Ag2 I4 Mo1 O14 (C2/c)
functional: LDA
lattice constant a: 11.947 Å
lattice constant b: 5.513 Å
lattice constant c: 17.049 Å
cell angle β: 98.70 degrees

Magnéli phase tetravanadium heptoxide
functional: BLYP
spin moment of V: 1.29 μB

Bi2Mo2O9 (P21/c)
functional: PBE+D3
remark: D3 may have made this false; without LO-TO splitting
highest zone-center phonon frequency: 897 cm-1

NaMgF3 (Pnma)
functional: r²SCAN+D4
isotropic shear modulus: 47.3 GPa
isotropic Young's modulus: 118 GPa
isotropic Poisson's ratio: 0.251
elastic constant C11: 151 GPa
elastic constant C12: 45.0 GPa
elastic constant C13: 56.4 GPa
measured: shear modulus = 46.7 GPa (single crystal, Brillouin spectroscopy)

B2 HfRu
functional: r²SCAN+D4
formation energy: -0.85 eV/atom
measured: formation enthalpy = -183.6 kJ/mol, or -0.9514 eV/atom (calorimetry)

Ag3VO4 (C2/c)
functional: r²SCAN+D3
formation energy: -1.25 eV/atom

tausonite (strontium titanate)
functional: vdW-DF2
remark: without LO-TO splitting
highest zone-center phonon frequency: 502 cm-1
measured: highest zone-centre phonon = 546 cm⁻¹ (cubic perovskite, earlier experimental reports)

demicheleite-(I) (bismuth sulfoiodide), r2SCAN+rVV10 optimized structure
functional: r²SCAN0
computed least direct gap: 3.35 eV
measured: smallest direct gap = 1.63 eV (room-temperature photoluminescence peak)

orthorhombic Ag2SO4 (Fddd)
functional: r²SCAN0
computed least direct gap: 4.40 eV

B11 TiAg
functional: LAK
volume: 18.4 Å³/atom
measured: TiAg (P4/mmm): volume = 17.17 Å³/atom (diffraction)

rutile-type nickel fluoride
functional: r²SCAN+D3
isotropic shear modulus: 40.1 GPa
isotropic Young's modulus: 109 GPa
isotropic Poisson's ratio: 0.359
elastic constant C11: 146 GPa
elastic constant C12: 126 GPa
elastic constant C13: 101 GPa
measured: shear modulus = 45.2 GPa (single crystal, Voigt-Reuss-Hill average of measured single-crystal constants), Poisson's ratio = 0.331 (rutile, 300 K, Hill average from single-crystal elastic constants, ultrasonic pulse), C11 = 145 GPa (300 K, ultrasonic pulse superposition), C12 = 110.4 GPa (300 K, ultrasonic pulse superposition), C13 = 90.9 GPa (300 K, ultrasonic pulse superposition)

CsBi4Te6 (C2/m)
functional: optB88-vdW
lattice constant a: 52.474 Å
lattice constant b: 4.450 Å
lattice constant c: 14.569 Å
cell angle β: 101.33 degrees
measured: a = 51.92, b = 4.402, c = 14.512 Å (single crystal, 293 K, single-crystal X-ray diffraction, on the paper's own axes)